SrHfN2 (P4/nmm, no. 129), at 20 GPa; PBEsol; lattice constant a: 3.851 Å; lattice constant c: 7.758 Å; density: 8.492 g/cm³; mean distance to the nearest neighbour: 2.075 Å; mean distance from the Hf site to its 5 nearest neighbours: 2.042 Å
AgLiCl2 (R-3m, no. 166), -1% strain applied along the [0001] axis; PBEsol; lattice constant a: 3.741 Å; lattice constant c: 18.29 Å; density: 4.173 g/cm³; mean distance to the nearest neighbour: 2.610 Å; shortest distance from Ag to its first shell of neighbours: 2.716 Å; longest distance from Ag to its first shell of neighbours: 2.716 Å
CSi3 (P-4m2, no. 115), at 9 GPa; PBE; lattice constant a: 3.361 Å; lattice constant c: 4.939 Å; density: 2.865 g/cm³; mean distance to the nearest neighbour: 2.021 Å; shortest distance from Si to its first shell of neighbours: 1.946 Å; longest distance from Si to its first shell of neighbours: 2.244 Å
cubic CaTiO3 (Pm-3m), at 6 GPa; PBEsol; lattice constant a: 3.811 Å; density: 4.079 g/cm³; mean distance to the nearest neighbour: 2.063 Å; shortest distance from Ti to its first shell of neighbours: 1.905 Å; longest distance from Ti to its first shell of neighbours: 1.905 Å; change in volume: -2.911 % [measured: CaTiO3 (E2_1 (perovskite type), Pm-3m) at ambient pressure: a = 3.81 Å (listed as cubic, diffraction); CaTiO3 (Pnma) at ambient pressure: density 4 g/cm³]
ordered TaAs0.5P0.5 (Imm2, no. 44), -0.75% (001) biaxial strain; PBE; lattice constant a: 3.353 Å; lattice constant b: 3.395 Å; lattice constant c: 11.68 Å; density: 11.68 g/cm³; mean distance to the nearest neighbour: 2.553 Å; shortest distance from As to its first shell of neighbours: 2.602 Å
WMoS4, sheet, +3% uniaxial strain in its plane, at right angles to a shortest lattice vector; PBEsol; lattice constant a: 3.125 Å; lattice constant b: 5.609 Å; mean distance to the nearest neighbour: 2.395 Å; height between the outermost atoms: 3.099 Å; shortest distance from Mo to its first shell of neighbours: 2.393 Å; longest distance from Mo to its first shell of neighbours: 2.425 Å
LiCo3O4 (Cmmm), at 20 GPa; PBE; lattice constant a: 5.541 Å; lattice constant b: 7.990 Å; lattice constant c: 2.852 Å; density: 6.516 g/cm³; mean distance to the nearest neighbour: 1.947 Å; mean distance from the Co site to its 6 nearest neighbours: 1.968 Å
CuInW2O8 (C2/c, no. 15); PBEsol; lattice constant a: 9.534 Å; lattice constant b: 11.62 Å; lattice constant c: 4.970 Å; density: 8.136 g/cm³; mean distance to the nearest neighbour: 1.897 Å; β of the conventional cell: 91.60 ° [measured: a = 9.658, b = 11.65, c = 4.986 Å (X-ray diffraction, on the paper's own axes)]
AlBN2 (P3m1, no. 156), at 6 GPa; rev-vdW-DF2; lattice constant a: 2.764 Å; lattice constant c: 13.86 Å; density: 3.576 g/cm³; mean distance to the nearest neighbour: 1.659 Å; shortest distance from Al to its first shell of neighbours: 1.796 Å; longest distance from Al to its first shell of neighbours: 1.867 Å
ordered GaTe0.5Se0.5 (Fmmm, no. 69); PBE; lattice constant a: 6.564 Å; lattice constant b: 11.33 Å; lattice constant c: 11.44 Å; density: 5.405 g/cm³; mean distance to the nearest neighbour: 2.724 Å; shortest distance from Ga to its first shell of neighbours: 2.472 Å
ordered Hf0.5Ti0.5NbSi2 (Pmmm, no. 47), at 10 GPa; PBEsol; lattice constant a: 3.543 Å; lattice constant b: 4.403 Å; lattice constant c: 7.488 Å; density: 7.455 g/cm³; mean distance to the nearest neighbour: 2.558 Å
ordered Ga0.25Al0.75P0.25As0.75 (Cm, no. 8), +0.8% strain applied along the [010] axis; PBE; lattice constant a: 13.30 Å; lattice constant b: 4.050 Å; lattice constant c: 6.934 Å; density: 3.672 g/cm³; mean distance to the nearest neighbour: 2.436 Å; shortest distance from P to its first shell of neighbours: 2.393 Å
Pb2SSe (P4/mmm), +1% uniaxial strain along [001]; PBEsol; lattice constant a: 4.245 Å; lattice constant c: 6.064 Å; density: 7.985 g/cm³; mean distance to the nearest neighbour: 3.002 Å; shortest distance from S to its first shell of neighbours: 3.002 Å; longest distance from S to its first shell of neighbours: 3.032 Å
Ti2N2O (Cmc21, no. 36); PBEsol; lattice constant a: 10.03 Å; lattice constant b: 5.981 Å; lattice constant c: 5.427 Å; density: 2.853 g/cm³; mean distance to the nearest neighbour: 1.843 Å; shortest distance from Ti to its first shell of neighbours: 1.811 Å
A7 Sb, at 6 GPa; PBE; lattice constant a: 4.262 Å; lattice constant c: 10.68 Å; density: 7.219 g/cm³; mean distance to the nearest neighbour: 2.918 Å; shortest distance from Sb to its first shell of neighbours: 2.918 Å; longest distance from Sb to its first shell of neighbours: 2.918 Å [measured: Sb (R-3m) at ambient pressure: density 6.6 g/cm³ (293 K); Sb (trigonal, R-3m) at ambient pressure: a = 4.307, c = 11.273 Å]
Zn2STe (P3m1), -2.25% biaxial strain in the (11-20) plane; PBEsol; lattice constant a: 3.992 Å; lattice constant c: 6.496 Å; density: 5.269 g/cm³; mean distance to the nearest neighbour: 2.374 Å; shortest distance from Zn to its first shell of neighbours: 2.290 Å; longest distance from Zn to its first shell of neighbours: 2.595 Å